ordered Cd0.5Hg0.5S0.75Se0.25 (#156), (10-10) biaxial strain, ε = -1% by DFT-PBE -> lowest optical phonon frequency at Γ (imaginary shown as negative) 22.35 cm^-1
Na2TaNbO6 (R3), -3% biaxial strain in the (0001) plane by SevenNet-0+D3(BJ) (machine-learned potential) -> lowest optical phonon frequency at Γ (imaginary shown as negative) 107.3 cm^-1
beta-tin(II) selenide, +2% (010) biaxial strain, out-of-plane dimension fixed by rev-vdW-DF2 -> lowest optical phonon frequency at Γ (imaginary shown as negative) -62.51 cm^-1
SrAuMnAs2 (#119) by SevenNet-0 (machine-learned potential) -> lowest optical phonon frequency at Γ (imaginary shown as negative) -40.21 cm^-1
Ga5NP4 (#160) by GFN1-xTB (tight binding) -> lowest optical phonon frequency at Γ (imaginary shown as negative) 49.78 cm^-1
ordered Sc0.5In0.5N (#123), -0.5% [001] uniaxial strain by PET-MAD-S 1.6 (machine-learned potential) -> lowest optical phonon frequency at Γ (imaginary shown as negative) 169.4 cm^-1
quartz (silicon dioxide) (#152), (0001) biaxial strain, ε = +1% by DFT-PBE -> lowest optical phonon frequency at Γ (imaginary shown as negative) 105.3 cm^-1
NiPd (P4/nmm) by DFT-PBEsol -> lowest optical phonon frequency at Γ (imaginary shown as negative) 118.9 cm^-1
trigonal selenium, (10-10) biaxial strain, ε = +1.6% by PBE+D3(BJ) -> lowest optical phonon frequency at Γ (imaginary shown as negative) 123.1 cm^-1
ordered Sn0.25Ge0.75 (#164), (0001) biaxial strain, ε = +3% by DFT-PBEsol -> lowest optical phonon frequency at Γ (imaginary shown as negative) 36.28 cm^-1
Ge3Si (C2/m) by PET-OMAD-S (machine-learned potential) -> lowest optical phonon frequency at Γ (imaginary shown as negative) 82.11 cm^-1
potassium trifluorozincate fluoroperovskite by DFT-PBE -> lowest optical phonon frequency at Γ (imaginary shown as negative) 114.1 cm^-1, one-third of the trace of the high-frequency dielectric tensor 2.375, orientationally averaged refractive index in the long-wavelength limit 1.541, n_e − n_o 0.000 [experiment: electronic permittivity = 2.17 (single crystal, infrared reflectivity at room temperature), refractive index = 1.53 (at 589 nm)]
ordered Ge0.25Si0.75 (#160), (0001) biaxial strain, ε = +4.5% by GFN1-xTB (tight binding) -> lowest optical phonon frequency at Γ (imaginary shown as negative) 79.58 cm^-1
ordered Mg0.5Cd0.5Te (#160), (0001) biaxial strain, ε = -3% by DFT-PBEsol -> lowest optical phonon frequency at Γ (imaginary shown as negative) 28.85 cm^-1
ordered Sr0.5Ca0.5CuSb (#164) by PET-OMat-S (machine-learned potential) -> lowest optical phonon frequency at Γ (imaginary shown as negative) 45.04 cm^-1
cubic PbTiO3 (Pm-3m), started as Pmmm by DFT-PBE -> lowest optical phonon frequency at Γ (imaginary shown as negative) -183.6 cm^-1, one-third of the trace of the high-frequency dielectric tensor 8.545 [experiment: PbTiO3 (P4mm): electronic permittivity = 7 (300 K)]
ordered Ge0.9Si0.1 (#119), under +0.75% shear between [100] and [001] by PET-OMAD-S (machine-learned potential) -> lowest optical phonon frequency at Γ (imaginary shown as negative) 60.27 cm^-1
CdZnO2 (P3m1), -2.4% biaxial strain in the (0001) plane by DFT-PBEsol -> lowest optical phonon frequency at Γ (imaginary shown as negative) 55.37 cm^-1
B19 TiPd (#51), +4.5% [010] uniaxial strain by DFT-r2SCAN -> lowest optical phonon frequency at Γ (imaginary shown as negative) 78.59 cm^-1
Ge7Si (Pmm2), +3% biaxial strain in the (100) plane by Tersoff (force field) -> lowest optical phonon frequency at Γ (imaginary shown as negative) 108.9 cm^-1
2H-aluminium phosphide, +3% [1-100] uniaxial strain by DFT-PBE -> lowest optical phonon frequency at Γ (imaginary shown as negative) 104.5 cm^-1, one-third of the trace of the high-frequency dielectric tensor 8.225 [experiment: unstrained AlP (F-43m): electronic permittivity = 7.54]
pyrite-type ruthenium diselenide by DFT-r2SCAN -> lowest optical phonon frequency at Γ (imaginary shown as negative) 139.3 cm^-1
hafnium dioxide (#164) by PBE+D3(BJ) -> lowest optical phonon frequency at Γ (imaginary shown as negative) 265.5 cm^-1
ordered Na0.5Li0.5Cl0.5Br0.5 (#160), -0.75% [0001] uniaxial strain by DFT-PBE -> lowest optical phonon frequency at Γ (imaginary shown as negative) 80.26 cm^-1, one-third of the trace of the high-frequency dielectric tensor 2.904, orientationally averaged refractive index in the long-wavelength limit 1.704, n_e − n_o -0.012
ordered Rb3P0.5As0.5 (#187) by PET-OMat-S (machine-learned potential) -> lowest optical phonon frequency at Γ (imaginary shown as negative) 35.81 cm^-1
germanium monoselenide, sheet, in-plane ε_xx = ε_yy = +1.5% by DFT (LDA) -> lowest optical phonon frequency at Γ (imaginary shown as negative) 22.93 cm^-1
KMgSb (#129), (001) biaxial strain, ε = -2% by PET-OMat-S (machine-learned potential) -> lowest optical phonon frequency at Γ (imaginary shown as negative) 73.69 cm^-1
Y2CdS4 thiospinel, (001) biaxial strain, ε = +0.5% by DFT-PBEsol -> lowest optical phonon frequency at Γ (imaginary shown as negative) 52.54 cm^-1
MgCdZnO3 (#156), (0001) biaxial strain, ε = -0.5% by DFT-r2SCAN -> lowest optical phonon frequency at Γ (imaginary shown as negative) 28.31 cm^-1
InGaTe2 (P-6m2) by DFT (LDA) -> lowest optical phonon frequency at Γ (imaginary shown as negative) 13.26 cm^-1
2H delafossite copper indium oxide, (0001) biaxial strain, ε = +3.6% by PET-OMAD-S+D3(BJ) (machine-learned potential) -> lowest optical phonon frequency at Γ (imaginary shown as negative) 25.89 cm^-1
IrCu (#166) by DFT-PBEsol -> lowest optical phonon frequency at Γ (imaginary shown as negative) 132.0 cm^-1